1. ReTeMo2O12 [I4mm]: PBEsol (remark: doubtful) density of states within about 0.4 eV of the Fermi energy 0.222 states/eV per atom
2. HfTiO4 [No. 7]: PET-OMAD-S (machine-learned potential) volume 10.7 Å³/atom
3. In2GaPAs2 [No. 8], uniaxial strain ∥ [001]: -0.5%: PBEsol d_max from As to its first coordination shell 2.646 Å, average transverse strain 0.134 %
4. GeSe, sheet, +3% biaxial strain in its plane: HSE06 ionization energy 5.24 eV
5. GaAlN2 [No. 8]: MACE-MPA-0+D3(BJ) (machine-learned potential) ΔH_f -1.09 eV atom⁻¹
6. AgCr2ReO8 [No. 82]: r2SCAN magnetic moment 0.33 Bohr magnetons per atom
7. Zn3SeTe2 [P3m1]: AM05 volume 26.3 Å³/atom
8. SnSi7 [No. 6], +1% (001) biaxial strain: PBEsol (remark: doubtful: the gap is so narrow that the bands may be crossed or inverted) calculated electronic band gap 0.02 eV
9. PtPd3Ni2Si3 [No. 38], uniaxial strain ∥ [100]: +2%: PBEsol volume 13.0 Å³/atom
10. Zn2SSe [No. 156], +4.5% [11-20] uniaxial strain, lateral dimensions fixed: PBE strain energy per atom 12.31 meV per atom, axial stress under uniaxial loading (tensile positive) 4.206 GPa
11. In2GaAl2Sb5 [R3m]: PBE volume 32.6 Å³/atom
12. wurtzite AlN: MS2 calculated electronic band gap 4.55 eV [lab value: band gap = 6.2 eV (adamantine, 300 K)]
13. MgCoO2 [No. 8], -0.5% (100) biaxial strain: PBE d_max from Co to its first coordination shell 2.004 Å, ε_⊥ (normal to the (100) plane) 0.538 %
14. InSbSe3, isolated sheet: PBEsol ΔH_f -0.35 eV atom⁻¹
15. CrMn3O8 [No. 12], +1.6% [001] uniaxial strain, lateral dimensions fixed: optB88-vdW magnetic moment 0.09 Bohr magnetons per atom
16. Ge4S5Se3, sheet: PBEsol calculated electronic band gap 0.00 eV
17. ZrSnS2Se2, sheet, -0.5% biaxial strain in its plane: PET-MAD-S 1.6 (machine-learned potential) strain energy per atom 0.535 meV per atom, avg. in-plane σ_2D (tension > 0) -0.421 N/m
18. LiCH3O3 [Pna21], -1.5% biaxial strain in the (001) plane, other dimensions held: MACE-MPA-0+D3(BJ) (machine-learned potential) lowest optical-branch frequency at the BZ center (negative for an imaginary mode) 40.64 cm^-1
19. hexagonal CsMgCl3, -4.5% (0001) biaxial strain: revTPSS strain energy per atom 14.71 meV per atom, mean biaxial stress (tension positive) -1.958 GPa
20. Cs2RbMn2F7 [No. 139]: PBE+U maximum local spin moment 4.660 Bohr magnetons
21. NaTi2CAs [P4mm]: PBEsol lowest optical-branch frequency at the BZ center (negative for an imaginary mode) 117.0 cm^-1
22. 1T-TiSe2 [No. 164], at 2 GPa: HSEsol calculated electronic band gap 0.00 eV [lab value: TiSe2 (P-3m1) at ambient pressure: band gap = 0.07 eV]
23. Hf6FeGa2 [No. 189]: PET-OMat-S (machine-learned potential) ΔH_f -0.34 eV atom⁻¹
24. La3YO6 [No. 156]: AM05 volume 15.4 Å³/atom